First-principles data

compound, space group, system, functional, remark, theoretical band gap [eV], measured
La₂ZnPtO₆, No. 14, -, hybrid DFT (HSE06), -, 3.4, -
W₂B, No. 140, -, HISS+SOC, -, 0.0, "band gap 0 eV (a metal, no gap)"
Pb₂Sn₂MgCdS₆, No. 5, -, hybrid DFT (HSE06), -, 0.9, -
Y2ZnSnO6, C2/m, on the lattice of Y2ZnPtO6, hybrid DFT (HSE06), -, 4.6, -
AlBN₂, No. 160, -, HSE06@PBE, -, 4.5, -
CdHg₂S₂Se, No. 36, under 3 GPa, DFT (LDA), -, 0.0, -
Pb₂Mg₂SSe₃, No. 99, -, ωB97X, -, 5.2, -
Mg₂ZrTiPt₄Bi₄, No. 82, -, SCAN, -, 0.0, -
Rh3ReAs4, Pm, +2% biaxial strain in the (001) plane, hybrid DFT (HSE06), -, 0.0, -
Ge₆SnSe₈, No. 148, -, hybrid DFT (HSE06), -, 0.9, -
Sb₂O₃, No. 59, -, HSE06@PBE, -, 2.0, Sb2O3 (phase not stated): band gap 4.2 eV
Mg₇Tl, No. 187, -, DFT (PBEsol), -, 0.0, -
HfS2, R-3m, -, hybrid DFT (HSE06), -, 1.8, "HfS2 (phase not stated): band gap 1.96 eV (single crystal, 298 K, indirect, E perpendicular to c, optical transmission)"
Zn₂Al₂Te₅, No. 164, -, DFT (r2SCAN), -, 0.0, -
BaSrZn₂, No. 160, -, HSEsol, -, 0.0, -
HHgOF, No. 31, -, GW (G₀W₀@r2SCAN), -, 1.8, -
UCu₂P₂O₁₀, No. 12, "(010) plane strained biaxially by +3%, remaining dimensions unchanged", HSE03, -, 3.4, -
RbCuAlF₆, No. 149, -, hybrid DFT (HSE06), -, 0.0, -
Al8PAs3Sb4, C2, -0.75% uniaxial strain along [010], HSE06@PBE, -, 1.7, -
TiMnFePt, Pmmm, -2.4% uniaxial strain along [001], DFT (r2SCAN), doubtful, 0.0, -
Y₂NbCu₆, No. 191, -, r2SCAN+D3(BJ)-ATM+SOC, -, 0.0, -
Pb₂Sn₄Se₅Te, No. 156, -, GW (G₀W₀@HSE06), -, 0.4, -
NbC, No. 187, -, hybrid DFT (HSE06), -, 0.0, "NbC (Fm-3m): band gap 0 eV (a metal, no gap)"
SiHF₃, No. 173, under 2 GPa, DD-r2SCANH+SOC, -, 14.1, -
VMoB2, P-1, -, GAM, -, 0.0, -
WNiP, P-62m, "-3.6% uniaxial strain along [0001], other dimensions held", rSCAN, -, 0.0, -
BeMn₃Te₄, No. 115, -, PBEsol+DMFT, -, 2.2, -
BaTiSe3, P3m1, -, hybrid DFT (HSE06), -, 1.1, BaTiSe3 (P31c): band gap 0.2 eV (lowest absorption edge in polarised infrared transmission)
In₃P₂Sb, No. 139, -, DFT (PBEsol), -, 0.0, -
CsRbF₄, No. 65, -, DFT (PBEsol), -, 0.0, -
In₅P₃Sb₂, No. 44, "(001) biaxial strain, ε = +3%", GAM, -, 0.0, -
Sr₂PdH₄, No. 139, -, DFT (PBEsol), -, 1.0, -